Calculated properties

1. CuNiO4, freestanding sheet: PBEsol calculated bandgap 0.00 eV
2. monoclinic sodium hydroxide, -2% strain applied along the [100] axis: HSE06@PBE calculated bandgap 4.58 eV
3. FeCoNi (#10), +0.8% strain applied along the [001] axis: PBEsol calculated bandgap 0.00 eV
4. CsO3Cl (#160), +1.5% biaxial strain parallel to (11-20): GW (G0W0 from PBE) calculated bandgap 8.54 eV
5. sidorenkite (Na3MnCPO7): PBE0 calculated bandgap 5.19 eV
6. zirconium(IV) nitride (#220): PBE calculated bandgap 1.47 eV; vs experiment: Zr3N4 (phase not stated): band gap = 2.2 eV (approximate value)
7. InGa5P6 (#156), shear strain of +3.6% between the [1-100] and [11-20] directions: PBE0@PBE calculated bandgap 2.23 eV
8. Mg2CdCaO4 (Cm): SCAN calculated bandgap 2.23 eV
9. BaSnTe2 (#166): HSE06@PBE calculated bandgap 1.74 eV
10. Cs2BaHfS4 (#164): HSE06 calculated bandgap 0.00 eV
11. In4BP5 (Cm), +2% biaxial strain in the (001) plane: PBE+D3(BJ) calculated bandgap 0.37 eV
12. GeSi4C (#156), +1% biaxial strain parallel to (0001): PBEsol calculated bandgap 0.00 eV
13. lithium orthotellurate (#148), +2.4% biaxial strain parallel to (0001): PBE calculated bandgap 3.10 eV
14. BiGaAl2Sb4 (#115), with the lattice vectors of InGaAl2Sb4: HSE06 calculated bandgap 0.41 eV
15. Pb3Se2Te (#71), under uniaxial strain of -2.4% in the [010] direction, other dimensions fixed: PBE calculated bandgap 0.30 eV
16. MnCu (R-3m): PBE (remark: doubtful) calculated bandgap 0.00 eV
17. ordered GeS0.25Se0.75 (#25), external pressure of 4.5 GPa: r2SCAN (remark: doubtful: so small a gap may close between the k-points) calculated bandgap 0.02 eV; vs experiment: GeS0.25Se0.75 (alloy, Pnma): band gap = 1.27 eV (nanostructure, diffuse reflectance)
18. Fe3Sn (P63/mmc), spins ferromagnetic: BLYP calculated bandgap 0.00 eV
19. CaTaO3 (#221), +1.5% strain applied along the [110] axis: LAK calculated bandgap 0.00 eV
20. GaAsSe2Te, freestanding sheet: HSE06 calculated bandgap 0.61 eV
21. Hf2ZrTiO8 (P-42m): HSE03 calculated bandgap 4.77 eV
22. ordered Ta0.5Nb0.5C (#164): PW91 calculated bandgap 0.00 eV
23. SrScGeH (#187): LDA calculated bandgap 0.00 eV
24. SnGeSSe3 (#6): r²SCAN+D3(BJ) calculated bandgap 0.20 eV